First-principles data

| formula | space group | case | theory | result | experimental value |
|---|---|---|---|---|---|
| SrPbMo₂O₈ | I4̄ | -1.6% uniaxial strain along [001] | HSE | calculated minimum direct band gap 4.721 eV; strain energy 0.986 meV atom⁻¹; σ (uniaxial, tension positive) -1.200 GPa | - |
| C4H9N7 | P21/m | at 4 GPa | HSEsol | calculated minimum direct band gap 6.107 eV | - |
| Ba₂Sr₄N₃H₃ | C2/m | +0.5% biaxial strain in the (010) plane | HSE | calculated minimum direct band gap 2.607 eV; strain energy 0.250 meV atom⁻¹; direction-averaged in-plane stress σip (positive for tension) 0.386 GPa | - |
| CsTaAs₂O₈ | C2/m | +1% biaxial strain in the (010) plane, other dimensions held | HSE | calculated minimum direct band gap 5.117 eV; strain energy 0.161 meV atom⁻¹; direction-averaged in-plane stress σip (positive for tension) 0.464 GPa | - |
| In₂Ga₃P₅ | Cm | +2.4% uniaxial strain along [010] | HSE | calculated minimum direct band gap 1.926 eV; strain energy 4.581 meV atom⁻¹; σ (uniaxial, tension positive) 2.785 GPa | Ga0.6In0.4P (alloy, F-43m): optical gap = 1.85 eV (continuous film 3-3.5 nm thick on GaP(111), made by In ion implantation and annealing, optical absorption edge extrapolation) |
| In₂AlBN₄ | Amm2 | - | HSE | calculated minimum direct band gap 1.667 eV; median energy of optical transitions 7.423 eV | - |
| InS | Pnnm | -3% uniaxial strain along [100] | DFT-LDA | calculated minimum direct band gap 1.601 eV | unstrained InS (Pnnm): smallest direct gap = 2.44 eV (single crystal, 300 K, optical measurements) |
| Na2Cd2AsP | P-4m2 | - | HSE | calculated minimum direct band gap 0.540 eV; directionally averaged hole effective mass (harmonic mean) 0.112 m_e | - |
| C₁₀H₁₀O₄S₂ | P1̄ | - | DD-r2SCANH | calculated minimum direct band gap 5.505 eV | - |
| NaP₃O₈ | C2/m | -2% uniaxial strain along [001] | GW (G0W0@HSE06) | calculated minimum direct band gap 8.953 eV | - |
| CdIn₄P₄S | R3m | +2% biaxial strain in the (0001) plane | HSE | calculated minimum direct band gap 1.214 eV; strain energy 8.757 meV atom⁻¹; direction-averaged in-plane stress σip (positive for tension) 2.675 GPa | - |
| SrCu₂GeS₄ | I4̄2m | - | HSE | calculated minimum direct band gap 1.840 eV | - |
| C₁₂H₁₆CdN₂S₈ | C2/m | -0.8% biaxial strain in the (010) plane | rVV10 | calculated minimum direct band gap 1.265 eV | - |
| C₁₀H₆O₆ | C2/c | at 1.5 GPa | r2SCAN+D3(BJ) | calculated minimum direct band gap 2.424 eV | - |
| CdPb₃Se₂Te₂ | R3m | on the lattice of MgPb3Se2Te2 | HSE | calculated minimum direct band gap 1.105 eV | - |
| spinel Si₃N₄ | - | +0.8% uniaxial strain along [110] | r2SCAN0 | calculated minimum direct band gap 5.809 eV | unstrained Si3N4 (γ, spinel, Fd-3m): band gap = 5.05 eV (direct) |